Calculated properties

Formula	Space group	Case	experiment	Method	Theoretical minimum direct band gap [eV]
AuAlSe2	R-3m	-	-	PBEsol	1.540
ordered Mg$_{0.6}$Zn$_{0.4}$O	I4/mmm	+1.8% shear strain between [001] and [100]	-	B3LYP	5.270
Ga$_5$InAs$_6$	Pmm2	-	-	PBEsol	0.149
ordered In$_{0.5}$Al$_{0.5}$Sb	P$\bar{4}$m2	+2% biaxial strain in the (001) plane, other dimensions held	-	TPSSh	0.914
PbCd3S4	Cm	+3% biaxial strain in the (100) plane, other dimensions held	-	mTASK	3.132
akimotoite (MgSiO3)	R-3	-	MgSiO3 (enstatite, Pbca): band gap 8.8 eV (300 K, normal-incidence specular reflectance)	WC	6.311
4H-SnS$_2$	-	-1.2% uniaxial strain along [11-20]	unstrained SnS2 (CdI2 type, P-3m1): smallest direct gap 2.88 eV (single crystal, forbidden direct transitions, optical absorption)	HSEsol	2.298
BiLaNa$_2$S$_4$	P2/m	+1% uniaxial strain along [100]	-	PBEsol	2.117
rock-salt ZnO	Fm-3m	-0.75% uniaxial strain along [001]	unstrained ZnO (wurtzite, P63mc): band gap 3.37 eV (bulk)	SCAN+rVV10	2.923
Ag$_3$Cs$_3$P$_2$	R$\bar{3}$m	-	-	LDA	1.387
SiO$_2$	Cc	-0.8% biaxial strain in the (010) plane	unstrained SiO2 (P42/mnm): optical gap 8.75 eV (single crystal, 290 K, optical absorption threshold)	HSE06	7.569
PtK$_2$C$_2$	P$\bar{3}$m1	-	-	HSE06	1.700
Zn$_4$CdMgSe$_2$Te$_4$	C222	+2.4% shear strain between [100] and [010]	-	DD-RSH-CAM	2.380
Y$_2$CaO$_4$	Fd$\bar{3}$m	-	-	LDA	4.206
GeTiO$_4$	Cc	-	-	WC	4.275
Ta$_2$Ba$_2$O$_7$	Imma	+2.4% shear strain between [001] and [010]	-	DD-r2SCANH	5.424